Calculations on B2 AuZn in Pm-3m with revPBE (remark: doubtful: it includes the strain energy of another functional's geometry) yield an energy of formation of -0.23 eV per atom. Experiment gives it a formation enthalpy of -46.1 kJ/mol (298 K).
With LDA, we obtain for beta-SnSe in Cmcm an energy of formation of -0.38 eV per atom. As measured, it has a formation enthalpy of -94.5 kJ/mol (β, 298 K).
Calculations on the magnesium cadmium zinc oxide Mg2CdZnO4 in P3m1 (P3m1 configuration, 10% heteroatomic pairs) with GGA-PBE yield an energy of formation of -1.88 eV per atom.
Calculations on Al2GeSiO7 in Cm with GGA-PBE (remark: doubtful: it includes the strain energy of another functional's geometry) yield an energy of formation of -2.54 eV per atom.
With r²SCAN, we obtain for the titanium tin sulfide TiSnS in P3m1 (remark: doubtful: it includes the strain energy of another functional's geometry) an energy of formation of -0.70 eV per atom.
With SevenNet-l3i5 (machine-learned potential), we obtain for the manganese nickel gallium nitride Mn2NiGaN in P4/mmm an energy of formation of -0.29 eV per atom.
With GGA-PBEsol, we obtain for the strontium zirconium hafnium oxide Sr2ZrHfO6 in Pmm2 an energy of formation of -3.40 eV per atom.
Calculations on the tungsten zirconium silicide W3Zr2Si4 in C2/m with GGA-PBEsol yield an energy of formation of -0.11 eV per atom.
Calculations on GeSSe in P3m1 with r2SCAN+D3(BJ) yield an energy of formation of -0.24 eV per atom.
Calculations on the hafnium tin oxide HfSnO4 in R-3m with MACE-MPA-0 (machine-learned potential) yield an energy of formation of -2.61 eV per atom.
Calculations on MnFe2Ni5 in C222 with MACE-MPA-0 (machine-learned potential) yield an energy of formation of -0.04 eV per atom.
With GGA-PBE, we obtain for Nb2SSe2Te in P3m1 (remark: doubtful: it includes the strain energy of another functional's geometry) an energy of formation of -0.77 eV per atom.
With GGA-PBEsol, we obtain for Ba2WTeO8 in I-4 an energy of formation of -2.24 eV per atom.
Calculations on Co2Pt2SiGe in P-6m2 with GGA-PBEsol yield an energy of formation of -0.28 eV per atom.
With r²SCAN, we obtain for the lanthanum scandium aluminum oxide La2ScAlO6 in P4/mmm (remark: doubtful: it includes the strain energy of another functional's geometry) an energy of formation of -3.67 eV per atom.
With MACE-MPA-0 (machine-learned potential), we obtain for ScSiGeNbO8 in I-4m2 an energy of formation of -2.69 eV per atom.
With GGA-PBEsol, we obtain for Mg2Cd4SeTe5 in Pmm2 an energy of formation of -0.55 eV per atom.
With LDA, we obtain for δ-WC an energy of formation of -0.24 eV per atom. When it is measured, the formation enthalpy is -40.1 kJ/mol (at 298 K, by combustion calorimetry).
With rev-vdW-DF2, we obtain for CrSBr in Pmmn (in the ferromagnetic phase) an energy of formation of -0.90 eV per atom.
With rSCAN, we obtain for CoNi4Si10 in I4/m (remark: doubtful: it includes the strain energy of another functional's geometry) an energy of formation of -0.37 eV per atom.
Calculations on InSb3SeTe5 in Cm with PBE+D3(BJ) yield an energy of formation of -0.12 eV per atom.
With r2SCAN+D3(BJ), we obtain for the indium gallium aluminum phosphide InGa2Al3P6 in P31m an energy of formation of -0.59 eV per atom.
Calculations on the Os-Pb compound OsPb in P213 with GGA-PBE yield an energy of formation of 1.21 eV per atom.
With revTPSS, we obtain for Ga3NPAs in P3m1 (remark: doubtful: it includes the strain energy of another functional's geometry) an energy of formation of -0.14 eV per atom.